Computed values

| crystal | symmetry | theory | result | experimental value |
|---|---|---|---|---|
| SrMgPdZn | R3m | r2SCAN meta-GGA | average net Bader charge per Sr atom 1.35 e; average net Bader charge per Mg atom 1.41 e; average net Bader charge per Pd atom -1.95 e; average net Bader charge per Zn atom -0.80 e | - |
| MnPd3Ga2 | P2/m | r2SCAN meta-GGA | average net Bader charge per Mn atom 0.86 e; average net Bader charge per Pd atom -0.65 e; average net Bader charge per Ga atom 0.54 e | - |
| Ti2Ni3Zn | P4/mmm | r2SCAN meta-GGA | optical absorption per unit volume of a small spherical particle in water between 400 and 700 nm 11 μm²/μm³; optical absorption per unit volume of a small spherical particle in water between 700 and 1350 nm 6.9 μm²/μm³ | - |
| Y8InSb3Te4 | R-3m | r2SCAN+rVV10 | optical absorption per unit volume of a small spherical particle in water between 400 and 700 nm 13 μm²/μm³; optical absorption per unit volume of a small spherical particle in water between 700 and 1350 nm 11 μm²/μm³ | - |
| Ca2InAlSe5 | Cmc21 | r2SCAN+rVV10 | modulus of the aluminum nuclear quadrupole coupling e²Qq/h 4.44 MHz; Al NQR frequency ν_NQR (highest line) 1.25 MHz | - |
| Ba2ZnSbSe5 | Cmc2_1 | r2SCAN+rVV10 | Fermi-level density of states 0.36 per eV per atom | - |
| Rb2Li2BaF7 | I4/mmm | HSE06 hybrid DFT | calculated band gap in one spin channel 9.52 eV | - |
| Ni6ZnGa5 | Cmmm | r2SCAN meta-GGA | imaginary part of the interband dielectric function at 0.5 eV 8.3; imaginary part of the interband dielectric function at 0.75 eV 2.8; imaginary part of the interband dielectric function at 1 eV 2.8; imaginary part of the interband dielectric function at 1.25 eV 4.7; imaginary part of the interband dielectric function at 1.5 eV 6.1; imaginary part of the interband dielectric function at 2 eV 8.4 | - |
| LiIrGa2 | Fm-3m | r2SCAN meta-GGA | average net Bader charge per Li atom 0.85 e; average net Bader charge per Ir atom -1.64 e; average net Bader charge per Ga atom 0.39 e | - |
| Ir2PdSn4 | R-3m | r2SCAN meta-GGA | reflectance dip wavelength 490 nm; reflectance at the dip 47 % | - |
| SrMg5Bi4 | P-3m1 | r2SCAN+rVV10 | E(VB) − E(VB−1) 0.07 eV | - |
| CuTcBr6 | C2/m | r2SCAN+U+rVV10 | largest local spin moment inside an integration sphere 2.08 μB | - |
| KCeSiS4 | P2_1/m | HSE06 hybrid DFT | calculated band gap 3.29 eV | optical gap 2.68 eV (powder, diffuse reflectance) |
| TbMoB4 | Pbam | r2SCAN meta-GGA | enthalpy of formation -0.68 eV/atom | - |
| Ta2FeCoIr2Zn2 | P-4m2 | r2SCAN meta-GGA | DOS at EF with SOC 0.42 per eV per atom; cohesive energy Ec including the spin-orbit interaction 5.39 eV/atom | - |
| Ti5Nb5V2 | C2/m | r2SCAN meta-GGA | first-neighbor distance r(Ti–V) 2.76 Å; shortest Nb–Nb bond length 2.77 Å; first-neighbor distance r(Ti–Nb) 2.80 Å | - |
| Mg2Si | Pnma | r2SCAN meta-GGA | Si 3p PDOS at EF (states/eV/Si atom) 0.26 | - |
| Cs3Ca2I2Br5 | I4/mmm | r2SCAN+rVV10 | DOS effective mass md* of the conduction band 1.2 m0; Nc at 300 K 3.3e+19 cm⁻³; energy separation to the next conduction band 0.05 eV; hole effective mass 4.1 m0; hole density-of-states effective mass 8.7 m0; VB effective density of states at 300 K 6.5e+20 cm⁻³ | - |
| Cs5P2I2 | Cmce | r2SCAN+rVV10 | volume per atom 43.9 Å³ per atom | - |
| CrPd14Te | P4/mmm | r2SCAN meta-GGA | number of 5p electrons per tellurium atom in filled states 3.7; mean energy of the filled tellurium 5p states measured from the Fermi level -5.76 eV | - |
| Y2FeAu | P4/mmm | r2SCAN meta-GGA | log-log slope of magnetic moment versus volume 0.74; hydrostatic bulk modulus 75.9 GPa | - |
| RuIr5 | Cmmm | r2SCAN meta-GGA | elastic tensor component C11 633 GPa; elastic tensor component C12 245 GPa; elastic tensor component C13 245 GPa; elastic tensor component C22 630 GPa; elastic tensor component C23 244 GPa; elastic tensor component C33 633 GPa | - |
| Pt8Ga2Si | C2/m | r2SCAN meta-GGA | calculated band gap 0.00 eV | - |
| As3P | Pmm2 | r2SCAN meta-GGA | average QTAIM atomic volume of As 20.9 Å³; average QTAIM atomic volume of P 20.8 Å³ | - |